Computed values

We ran r²SCAN on AlCoTi4N2 in P-6m2 (at 1.5 gigapascals) and found that its lattice constant a is 2.944 Å, its lattice constant c is 13.02 Å, its density is 5.189 g/cm³, its mean distance to the nearest neighbour is 2.225 Å, its shortest distance from N to its first shell of neighbours is 2.070 Å and its longest distance from N to its first shell of neighbours is 2.092 Å.
When GaN (P63mc) at ambient pressure is measured, the density is 6.1 g/cm³ (298 K). When GaN (hexagonal, P63mc) at ambient pressure is measured, a = 3.189, c = 5.185 Å. When hexagonal GaN (at 8 gigapascals) is calculated with PBEsol, the lattice constant a is 3.140 Å, the lattice constant c is 5.117 Å, the density is 6.363 g/cm³, the mean distance to the nearest neighbour is 1.920 Å, the shortest distance from Ga to its first shell of neighbours is 1.920 Å and the longest distance from Ga to its first shell of neighbours is 1.926 Å.
We ran PBEsol on NiCo2RuSi8 in Cmmm and found that its lattice constant a is 7.594 Å, its lattice constant b is 10.99 Å, its lattice constant c is 3.785 Å, its density is 5.283 g/cm³, its mean distance to the nearest neighbour is 2.312 Å and its shortest distance from Si to its first shell of neighbours is 2.281 Å.
When Ba2Al4AsP3 in P21 is calculated with PBE, the lattice constant a is 7.423 Å, the lattice constant b is 9.858 Å, the lattice constant c is 7.592 Å, the density is 3.638 g/cm³, the mean distance to the nearest neighbour is 2.595 Å and the β of the conventional cell is 115.2 °.
Measurements on ZrO2 (P21/c) find a = 5.151, b = 5.212, c = 5.317 Å (high-resolution neutron powder diffraction, on the paper's own axes) and a density of 5850 kg/m³ (monoclinic baddeleyite, 298 K). When monoclinic ZrO2 in P2_1/c is calculated with PBE, the lattice constant a is 5.192 Å, the lattice constant b is 5.244 Å, the lattice constant c is 5.380 Å, the density is 5.668 g/cm³, the mean distance to the nearest neighbour is 2.095 Å and the β of the conventional cell is 99.66 °.
We ran PBE on SnHfZn2O6 in R3 (uniaxial strain ε = -1.5% along [0001]) and found that its lattice constant a is 5.358 Å, its lattice constant c is 14.16 Å, its density is 7.416 g/cm³, its mean distance to the nearest neighbour is 2.017 Å, its shortest distance from Zn to its first shell of neighbours is 1.996 Å and its longest distance from Zn to its first shell of neighbours is 2.016 Å.
We ran r²SCAN on CoPt2RuSi4 in Pm and found that its lattice constant a is 5.430 Å, its lattice constant b is 3.317 Å, its lattice constant c is 6.130 Å, its density is 9.964 g/cm³, its mean distance to the nearest neighbour is 2.348 Å and its β of the conventional cell is 90.61 °.
We ran PBE on Ta3HfC2N2 in P3m1 (uniaxial strain ε = -2.4% along [0001]) and found that its lattice constant a is 3.107 Å, its lattice constant c is 11.09 Å, its density is 13.85 g/cm³, its mean distance to the nearest neighbour is 2.256 Å, its shortest distance from C to its first shell of neighbours is 2.223 Å and its longest distance from C to its first shell of neighbours is 2.294 Å.